Ba3Bi4O12 (Im-3m) / r2SCAN / E_form: -1.7 eV atom⁻¹
In2ScLi2 (#166) / r2SCAN / E_form: -0.3 eV atom⁻¹
Th31Pr (#221), spin polarisation off / r2SCAN / E_form: 0.0 eV atom⁻¹
MoV8Sc7O32 (#5) / r2SCAN / E_form: -3.0 eV atom⁻¹
HgMg3O4 (#31) / r2SCAN / E_form: -2.2 eV atom⁻¹
Sn2CdBeAs4 (#121) / r2SCAN+rVV10 / E_form: -0.2 eV atom⁻¹
V4Ga2O9 (#165) / r2SCAN+rVV10 / E_form: -2.5 eV atom⁻¹
PdTe (R-3m) / r2SCAN+rVV10 / E_form: -0.3 eV atom⁻¹ [lab value: PdTe (P63/mmc): formation enthalpy = -9 kcal/mol (298 K)]
Ag8Se (#139) / r2SCAN / E_form: 0.0 eV atom⁻¹
Ag8Hf4SbO4(PO4)7 (P1) / r2SCANh / E_form: -2.2 eV atom⁻¹
TiY2N3 (#139) / r2SCAN / E_form: -1.8 eV atom⁻¹
AlNi4Gd (#65) / r2SCAN / E_form: -0.5 eV atom⁻¹
Bi2Pd2Ba (#11) / r2SCAN+rVV10 / E_form: -0.7 eV atom⁻¹
Al6TaTi (#123) / r2SCAN / E_form: -0.4 eV atom⁻¹
Ga5Zn3La2 (#115) / r2SCAN / E_form: -0.6 eV atom⁻¹
Fe7Ca2O11 (#12) / r2SCAN+rVV10 / E_form: -2.0 eV atom⁻¹
ilmenite nickel titanium trioxide / r2SCAN / E_form: -2.5 eV atom⁻¹ [lab value: formation enthalpy = -1202 kJ/mol (298 K, Kubaschewski's thermochemical tables)]
B20 NiSi (P213) / r2SCAN / E_form: -0.4 eV atom⁻¹ [lab value: NiSi (Pnma): formation enthalpy = -20.5 kcal/mol (298 K, listed as formation energy)]
Ga3PtBa (#63) / r2SCAN+rVV10 / E_form: -0.7 eV atom⁻¹
Mo40B24S (#89), spin polarisation off / r2SCAN / E_form: -0.3 eV atom⁻¹
Zr2AsTe2 (R-3m) / r2SCAN+D4 / E_form: -1.2 eV atom⁻¹
Gd8Lu7GaO24 (P-1) / r2SCAN / E_form: -3.6 eV atom⁻¹
Rb6Na4Tl12Pb (Im-3) / r2SCAN+rVV10 / E_form: -0.2 eV atom⁻¹
AgYTe2 (#8) / r2SCAN+rVV10 / E_form: -1.0 eV atom⁻¹